DFT results

SrIn$_2$O$_4$ in Fd$\bar{3}$m by r2SCAN -> calculated band gap 2.39 eV [measured: SrIn2O4 (orthorhombic, Pnma): band gap = 3.8 eV (powder, UV-vis diffuse reflectance)]